Computed values

Calculations on the (210) surface plane of AuMg2 (Pnma) with the study of adsorption in HSE06 (starting from r2SCAN's structures) yield a HSE06 adsorption energy of H of -0.214 eV, a HSE06 adsorption energy of CO of -0.24 eV and an atomic hydrogen adsorption energy minus CO adsorption energy with the HSE06 hybrid functional of 0.02 eV.
Calculations on the (10-1) surface plane of Pt3Si2Tm (C2/m) with DFT-r2SCAN yield an electron work function of 4.65 eV.
Calculations on GaGe2Na4O12PTi (Cc) with DFT-r2SCAN yield a ρ_calc of 3.74 g/cm³, an E_hull (compound itself excluded from the hull) of 50 meV atom⁻¹ and an atomisation energy per atom of 4.98 eV/atom.
With r2SCAN+U, we obtain for Cu8O16PbSr7 (I4/mmm) a maximum on-site magnetic moment of 0.54 μ_B, a Js of 0.00 T and an energy advantage of parallel spin alignment over the best alternative arrangement of -132.3 meV per magnetic atom.
With DFT-HSE06, we obtain for Cu2ZnSiSe3S (Cm) a minimum swap energy ΔE_swap over pairs of unlike atoms of 0.20 eV.
Calculations on Ta24W7Ge (Fm-3m) with DFT-r2SCAN yield a ρ_calc of 17.07 g/cm³, an E_hull (compound itself excluded from the hull) of 54 meV atom⁻¹, an atomisation energy per atom of 7.87 eV/atom and an electronic DOS g(EF) of 0.84 per eV per atom.
With DFT-r2SCAN, we obtain for Fe13Ir3 (P4/mmm) (remark: 39% if the elements aren't told apart) a fractional area of the dominant set of symmetry-equivalent faces on the Wulff polyhedron of 26 %.
Calculations on the (011) surface plane of AlCo2Tb2 (Immm) with DFT-r2SCAN yield an electron work function of 2.96 eV.
Experiment gives MgPt3 (Pm-3m) a formation enthalpy of -178 kJ/mol (powder, 298 K, solution calorimetry in tin). With DFT-PBEsol, we obtain for Cu3Au-type MgPt3 a ΔEf of -0.57 eV/atom.
With r2SCAN+rVV10, we obtain for AlOZr3 (Cmcm) a ρ_calc of 6.14 g/cm³, an E_hull (compound itself excluded from the hull) of 4 meV atom⁻¹, an atomisation energy per atom of 6.35 eV/atom and an electronic DOS g(EF) of 0.48 per eV per atom.
Calculations on the (40-1) surface plane of Al8CoFe2 (C2/m) with the study of a molecule's splitting in DFT (r2SCAN, on a path from the gas that only a learned potential relaxed) (remark: on the first side of (40−1)) yield a ΔE‡_diss from H2(g) (r²SCAN) of 0 eV.
With DFT-HSE06, we obtain for MgO27Zn26 (F-43m) a net magnetization of 0.00 Bohr magnetons per atom.